Simulation summary

| Formula | Space group | System | Theory | Remark | Result | lab value |
|---|---|---|---|---|---|---|
| tetragonal potassium lanthanum tin oxide KLaSn2O6 | I-42m | - | PBEsol | - | ΔH_f -2.21 eV per atom | - |
| Na2TlPSe4 | I-42m | - | PBEsol | without LO-TO splitting | ω_max(Γ) 411 1/cm | - |
| trigonal Ba2MnZnO2SeS | P3m1 | spins ferromagnetic | mTASK | - | largest local spin magnetic moment μ_spin 4.584 μB | - |
| orthorhombic intermetallic Rh5Cu2 | Immm | +2.4% uniaxial strain along [001] | r2SCAN | - | V/N 13.3 Å^3/atom | - |
| orthorhombic intermetallic AgCuAl | Imma | - | WC | - | near-Fermi-level density of states (DOS, window half-width ≈ 0.2 eV) 0.217 states/eV per atom | - |
| CaLa3Te4 | Cmmm | - | PET-MAD-S 1.6 (machine-learned potential) | - | lowest q = 0 optical phonon frequency ν_opt (minus sign if imaginary) -77.14 1/cm | - |
| tetragonal lanthanum tin sulfide La6Sn3S2 | I4/mmm | - | MACE-MPA-0 (machine-learned potential) | without LO-TO splitting | ω_max(Γ) 287 1/cm | - |
| tetragonal ordered BeS0.5Te0.5 | I-42d | - | LDA | doubtful | electron band mass 0.34 m_e | - |
| rhombohedral intermetallic Li3PtPd8 | R-3m | - | r2SCAN | - | V/N 16.8 Å^3/atom | - |
| In2S3 | R-3c | +1.5% uniaxial strain along [0001], other dimensions held | LDA | - | computed energy gap 0.15 eV | unstrained In2S3 (beta, tetragonal, I41/amd): band gap 2.0 eV (single crystal, optical absorption) |
| tetragonal intermetallic Ti2TaNbCo12 | P4/mmm | - | WC | doubtful: it includes the strain energy of another functional's geometry | ΔH_f -0.28 eV per atom | - |
| monoclinic lanthanum manganese aluminum carbide La2Mn2Al2C | C2/m | - | r2SCAN | - | average Mn-site bond length (first coordination sphere) 1.932 angstrom | - |
| Nb2Ru | P-3m1 | - | PET-OMat-S (machine-learned potential) | - | B_0 211 GPa | - |
| monoclinic SrSbO3 | C2/m | - | SevenNet-l3i5 (machine-learned potential) | - | ΔH_f -2.03 eV per atom | - |
| tetragonal intermetallic MgIr2Ga2 | P4/mbm | - | HSE06 | doubtful: it includes the strain energy of another functional's geometry | ΔH_f -0.62 eV per atom | - |
| triclinic C3H7PO2 | P-1 | at 3 GPa | DD-PBE0 | - | computed energy gap 6.82 eV | - |
| monoclinic Cu2SiS3 | - | - | LDA | doubtful: it includes the strain energy of another functional's geometry | ΔH_f -0.57 eV per atom | - |
| Ag2ZnSnS3Te | Cm | +3% shear strain between [100] and [010] | MACE-MPA-0 (machine-learned potential) | - | strain-induced change in total energy 0.449 meV per atom; τ 0.188 GPa | - |
| La8IrRuZn6 | Cmmm | at 3 GPa | OFR2 | - | near-Fermi-level density of states (DOS, window half-width ≈ 0.4 eV) 0.756 states/eV per atom | - |
| Au3AgSn3 | Cm | +0.5% biaxial strain in the (100) plane | SevenNet-l3i5 (machine-learned potential) | - | V/N 23.1 Å^3/atom | - |
| NbS2 | P42/mnm | - | HISS | - | computed energy gap 0.00 eV | NbS2 (2H, P63/mmc): band gap 0 eV (a metal, no gap) |
| hexagonal GaBN2 | P-6m2 | at 1 GPa | HSE06+D3 | - | computed energy gap 2.60 eV | - |
| hexagonal cadmium selenide CdSe | P63/mmc | - | HSE06 | - | V/N 23.3 Å^3/atom | CdSe (P63mc): volume 28.05 Å³/atom (diffraction) |
| MnPd9Au2 | P4/mmm | - | vdW-DF-cx | doubtful: it includes the strain energy of another functional's geometry | ΔH_f -0.09 eV per atom | - |